As measured, RbS2Sc (R-3m) has a volume of 23.98 Å³/atom (293 K, diffraction). With SCAN, we obtain for RbS<sub>2</sub>Sc in P6<sub>3</sub>/mmc a mean atomic volume of 24.2 Å^3/atom.
With r²SCAN, we obtain for C<sub>3</sub>Mg<sub>2</sub> in C2/m a mean atomic volume of 10.8 Å^3/atom.
Calculations on Cu<sub>3</sub>LiS<sub>4</sub>Ti in P-43m with PET-MAD-S 1.6 (machine-learned potential) yield an E<sub>form</sub> of -0.99 eV per atom.
With r²SCAN, we obtain for AuCu<sub>2</sub>Se<sub>4</sub>V in P-42m a min. optical phonon freq. at Γ (imag. as negative) of 44.72 1/cm, an average lattice thermal conductivity at 300 K of 2.458 W/m-K, a basal-plane (⊥ c) lattice thermal conductivity at T = 300 K of 2.579 W/m-K, a c-axis component of the lattice thermal conductivity tensor at 300 K of 2.215 W/m-K and an average lattice thermal conductivity of the isotopically pure crystal at 300 K of 2.470 W/m-K.
With rSCAN, we obtain for LiNOSn in R3m a calculated bandgap energy of 1.35 eV.
With LDA, we obtain for Al<sub>2</sub>NP in R3m a polycrystalline shear modulus in the Voigt-Reuss-Hill approximation of 56.50 GPa, an E<sub>VRH</sub> of 145.7 GPa, an elastic tensor component C<sub>11</sub> of 185.4 GPa, an elastic tensor component C<sub>12</sub> of 60.79 GPa, an elastic tensor component C<sub>13</sub> of 70.02 GPa and an elastic tensor component C<sub>33</sub> of 286.3 GPa.
Measurements on CdIn2Te4 (I-4) find a volume of 34.10 Å³/atom (diffraction). With LDA, we obtain for CdIn<sub>2</sub>Te<sub>4</sub> in I4/m a mean atomic volume of 33.3 Å^3/atom.
Calculations on MgRh2AgB in P4/mmm with SevenNet-l3i5 (machine-learned potential) yield a polycrystalline shear modulus in the Voigt-Reuss-Hill approximation of 30.96 GPa, an E<sub>VRH</sub> of 86.64 GPa, an elastic tensor component C<sub>11</sub> of 267.9 GPa, an elastic tensor component C<sub>12</sub> of 128.9 GPa, an elastic tensor component C<sub>13</sub> of 74.12 GPa and an elastic tensor component C<sub>33</sub> of 219.8 GPa.
As measured, unstrained Ru (hexagonal, P63/mmc) has a band gap of 0 eV (a metal, no gap). With r²SCAN, we obtain for hcp Ru (+3% strain applied along the [0001] axis) a calculated bandgap energy of 0.00 eV.
Calculations on BaSrRu4Ge2AsP in Amm2 with PBEsol yield a mean atomic volume of 19.1 Å^3/atom.
With PBEsol, we obtain for HgK<sub>2</sub>Se<sub>4</sub>Sn in I-42m ((001) biaxial strain, ε = -3%) (remark: without LO-TO splitting) a highest phonon wavenumber at q = 0 (without LO–TO splitting) of 235 1/cm.
Calculations on As<sub>3</sub>B<sub>4</sub>P in Cm with PBEsol yield a frequency of the highest optical mode at Γ in the computed cell of 737.5 1/cm and an alloy formation enthalpy from the P63mc parent compounds BAs and BP of 11.90 meV atom⁻¹.